DFT results

compound  space group  method  result  measured
hexagonal Y8FeIn3  No. 186  DFT (r2SCAN)  magnetisation 0.026 T; spin polarisation at Fermi level -5 %  -
orthorhombic K2EuMgSb2  No. 26  r2SCAN+rVV10  magnetisation 0.42 T  -
trigonal AgNiNpO6  No. 163  r2SCAN+U  magnetisation 0.012 T; spin polarisation at Fermi level 7 %  -
monoclinic KCu2H3Se2O10  No. 12  DFT (r2SCAN)  magnetisation 0.11 T  -
monoclinic Fe3RhAs8  No. 10  DFT (r2SCAN)  magnetisation 0.022 T; spin polarisation at Fermi level -10 %  -
Mg3CrI8  C2/m  r2SCAN+U+rVV10  magnetisation 0.11 T  -
NaCrSi2O6  C2/c  r2SCAN+U  magnetisation 0.33 T  -
cubic Sc2Rh2O7  No. 227  DFT (r2SCAN)  magnetisation 0.20 T; spin polarisation at Fermi level -100 %  -
monoclinic Mn2NiPd8  No. 12  DFT (r2SCAN)  magnetisation 0.13 T; spin polarisation at Fermi level -32 %  -
monoclinic Na2CaNpO4  No. 10  DFT (r2SCAN)  magnetisation 0.31 T  -
Cs2AgCrS4  Fddd  r2SCAN+rVV10  magnetisation 0.050 T; spin polarisation at Fermi level 100 %  -
tetragonal PaF4  No. 114  DFT (r2SCAN)  magnetisation 0.17 T  -
trigonal Cs3AgMg2Br9  No. 164  r2SCAN+rVV10  magnetisation 0.025 T; spin polarisation at Fermi level -59 %  -
tetragonal Ni4Ir  No. 87  DFT (r2SCAN)  magnetisation 0.78 T; spin polarisation at Fermi level -70 %  -
FePt  Pmma  DFT (r2SCAN)  magnetisation 1.51 T; spin polarisation at Fermi level -52 %  FePt (P4/mmm): saturation magnetisation = 1.382 T (bulk)
Ba2MgRh4Sb3  P-4m2  DFT (r2SCAN)  magnetisation 0.040 T; spin polarisation at Fermi level -3 %  -
orthorhombic TiFeCoNi  No. 47  DFT (r2SCAN)  magnetisation 0.69 T; spin polarisation at Fermi level -88 %  -
Ba8Pd2Cu  C2/m  r2SCAN+rVV10  magnetisation 0.009 T; spin polarisation at Fermi level -8 %  -
orthorhombic Sr2HgNpS5  No. 36  r2SCAN+rVV10  magnetisation 0.16 T  -
SrLa3Co8P8  P4/mmm  DFT (r2SCAN)  magnetisation 0.19 T; spin polarisation at Fermi level 17 %  -
CeMgPd  P-62m  DFT (r2SCAN)  magnetisation 0.21 T; spin polarisation at Fermi level 22 %  -
Ba2CrCl6  P21/c  r2SCAN+U+rVV10  magnetisation 0.19 T  -
CoPt3  Pmmm  DFT (r2SCAN)  magnetisation 0.64 T; spin polarisation at Fermi level -40 %  CoPt3 (Pm-3m): saturation magnetisation = 0.377 T
monoclinic RbCuAsCl6  No. 5  r2SCAN+rVV10  magnetisation 0.046 T  -
cubic Rb2CrF6  No. 225  r2SCAN+U  magnetisation 0.15 T  -
orthorhombic UIBr2  No. 63  r2SCAN+rVV10  magnetisation 0.27 T  -
orthorhombic Gd2GaGe  No. 38  DFT (r2SCAN)  magnetisation 1.87 T; spin polarisation at Fermi level 23 %  -
tetragonal Fe4CoB2P  No. 140  DFT (r2SCAN)  magnetisation 1.44 T; spin polarisation at Fermi level -54 %  Fe4CoB2P (alloy, tetragonal Cr5B3 type, I4/mcm): saturation moment per atom = 0.8387 μB (5 K, SQUID magnetometry)
orthorhombic Mn3Pt4Cu  No. 47  DFT (r2SCAN)  magnetisation 0.46 T; spin polarisation at Fermi level 37 %  -
Ca4Pu3TiN8  R-3m  DFT (r2SCAN)  magnetisation 0.62 T; spin polarisation at Fermi level 100 %  -
orthorhombic Fe2PtCu  No. 65  DFT (r2SCAN)  magnetisation 1.44 T; spin polarisation at Fermi level -46 %  -
tetragonal Co5RhPt2  No. 107  DFT (r2SCAN)  magnetisation 1.37 T; spin polarisation at Fermi level -53 %  -